Calculated properties

- tetragonal Si₃C in P4̄m2, No. 115, gallium-on-silicon substitution (next to 4 Si), under +1.2% of biaxial strain in the (001) plane, 1 in 24: GGA-PBEsol lattice constant a 3.454 Å, lattice constant c 5.006 Å, mean distance from the doped site to its 4 nearest neighbours 2.333 Å, change in volume per atom 0.893 %
- linnaeite (cobalt(II,III) sulfide): r²SCAN lattice constant a 9.253 Å [measured: a = 9.399 Å (cubic)]
- tetragonal lithium zinc thiophosphate in I4̄, No. 82: r²SCAN lattice constant a 5.760 Å, lattice constant c 8.971 Å [measured: a = 5.738, c = 8.914 Å (diffraction)]
- rhombohedral HfZrN₂I₂ in R3m, No. 160: PBE+D3(BJ) lattice constant a 3.690 Å, lattice constant c 31.18 Å
- TiOHCl in Pmm2, Te substituting for Cl, 25% Te: GGA-PBEsol lattice constant a 3.077 Å, lattice constant b 2.997 Å, lattice constant c 5.526 Å, mean distance from the doped site to its 4 nearest neighbours 2.486 Å, change in volume per atom 5.960 %
- hexagonal diamond elemental silicon, bismuth substitutional, 1 in 36: GGA-PBE lattice constant a 3.886 Å, lattice constant c 6.378 Å, mean distance from the doped site to its 4 nearest neighbours 2.657 Å, change in volume per atom 2.085 %
- hexagonal W₂Mo₃C₅ in P6̄m2, No. 187: GGA-PBE lattice constant a 2.917 Å, lattice constant c 14.16 Å
- CuZnS2 in P-4m2, In substituting for Zn, 25% In: GGA-PBE lattice constant a 3.795 Å, lattice constant c 5.484 Å, mean distance from the doped site to its 4 nearest neighbours 2.475 Å, change in volume per atom 3.754 %